{"formula": "CoFe4", "sg": "C2/m", "xc": "PBEsol", "remark": "doubtful", "lattice constant a [angstrom]": 4.201, "b lattice parameter [angstrom]": 2.424, "lattice constant c [angstrom]": 10.05, "calculated density [g/cm^3]": 9.253, "average nearest-neighbor distance [angstrom]": 2.421, "mean separation ⟨d⟩ between iron and its 12 closest neighbors [angstrom]": 2.427}
{"formula": "MgHg4Se3Te2", "sg": "R3m", "case": "on the lattice of MgCd4Se3Te2", "xc": "r2SCAN", "average nearest-neighbor distance [angstrom]": 2.689, "mean distance d_avg of the 4 nearest atoms from the Hg site [angstrom]": 2.732}
{"formula": "orthorhombic AlGaAsSb", "sg": "Pmc2_1", "xc": "HSE06", "average volume per atom [A^3/atom]": 25.9}
{"formula": "10H-ZnS", "case": "biaxially strained by -2.4% in the (0001) plane", "expt.": "unstrained ZnS (phase not stated): band gap 3.54 eV (298 K)", "xc": "TASK", "calculated E_g [eV]": 3.88}
{"formula": "tetragonal CrNb5", "sg": "P4/mmm", "xc": "LDA", "calculated E_g [eV]": 0.00}
{"formula": "tetragonal SbNbO4", "sg": "I4_1/a", "xc": "r2SCAN+D3(BJ)-ATM", "ω_max(Γ) of the simulation cell [cm-1]": 765.0}
{"formula": "cubic ZnNiTe", "sg": "F-43m", "xc": "r2SCAN", "density of states within about 0.2 eV of the Fermi energy [states/eV per atom]": 0.257, "average electron speed at the Fermi level [10⁵ m/s]": 5.122, "orientationally averaged unscreened plasma frequency [eV]": 3.203, "ρ_0λ averaged over transport directions [10⁻¹⁶ Ω m²]": 24.91}
{"formula": "rhombohedral Mg4KAs3", "sg": "R-3m", "case": "lattice parameters set to KMg4Sb3 values", "xc": "PBEsol", "min. optical phonon freq. at Γ (imag. as negative) [cm-1]": 51.49}
{"formula": "cubic SnCoCe3", "sg": "Pm-3m", "xc": "PBEsol+SOC", "calculated E_g [eV]": 0.00}
{"formula": "Ti", "sg": "P6/mmm", "case": "+2.4% uniaxial strain along [1-100]", "expt.": "unstrained Ti (P63/mmc): volume 17.66 Å³/atom (diffraction)", "xc": "GFN1-xTB (tight binding)", "average volume per atom [A^3/atom]": 18.4}
{"formula": "orthorhombic W3TaCN3", "sg": "Pmm2", "xc": "r2SCAN-L", "formation energy per atom [eV per atom]": -0.50}
{"formula": "AuCuIn4", "sg": "I422", "xc": "PBEsol", "density of states within about 0.2 eV of the Fermi energy [states/eV per atom]": 0.372, "orientationally averaged unscreened plasma frequency [eV]": 7.979, "ω_p (basal plane) [eV]": 7.784, "c-axis Drude plasma frequency [eV]": 8.354, "ρ_0λ averaged over transport directions [10⁻¹⁶ Ω m²]": 9.246, "in-plane ρλ product [10⁻¹⁶ Ω m²]": 9.925}